Computed values

LDA gives Ti2Ru2CN (Imm2) a mean density of states in a window of roughly ±0.2 eV centred on EF of 0.625 states/eV per atom.
OFR2 predicts that CaLa2CoNi (Pm) has a mean atomic volume of 25.4 A^3/atom.
SCAN0 predicts that SrN6 (Fddd) has a calculated energy band gap of 5.94 eV.
LDA gives WC-type NbN ([11-20], [0001] shear strain component = +3.6%) (remark: without LO-TO splitting) a top zone-centre optical mode of 590 cm⁻¹.
r2SCAN predicts that MgIn2HfO6 (R3) ([11-20] axis strained uniaxially by -3%) has an energy difference ΔE with respect to the unstrained lattice of 6.939 meV/atom and a uniaxial stress σ (positive in tension) of -5.956 GPa.
HSE06+BSE gives Cs2ZnCl4 (I4/mmm) a binding energy of the first direct exciton of 0.886 eV, a lowest dipole-allowed exciton energy of 4.175 eV and a n_BSE(589 nm) of 1.857. Experimentally, Cs2ZnCl4 (Pnma) has a refractive index of 1.589 (at 589 nm, least principal value).
Stillinger-Weber (force field) predicts that ordered CdS0.25Se0.25Te0.5 (P-42m) has a C44 of 30.50 GPa, an isotropic Poisson ratio (VRH) of 0.276, a longitudinal sound speed in the polycrystalline material of 3.812 km s⁻¹, a polycrystalline transverse sound velocity of 2.120 km s⁻¹ and an elastic-constant Debye temperature TD of 226.4 K.
PBEsol gives ordered Hf0.75Ti0.25S2 (R-3m) a mean atomic volume of 21.2 A^3/atom.
HSE12s predicts that TaSe2F (Imma) has a calculated energy band gap of 0.00 eV.
PBEsol gives Na3Br2Cl (Cmcm) an ε(0) of 6.6.
rVV10 predicts that 3R-NbSe2 (R3m) ([11-20] axis strained uniaxially by -1%) has a mean atomic volume of 22.7 A^3/atom. Experimentally, unstrained NbSe2 (R3m) has a volume of 21.62 Å³/atom (diffraction).
BEEF-vdW predicts that TaZrMo2P4 (Amm2) has a mean atomic volume of 15.8 A^3/atom.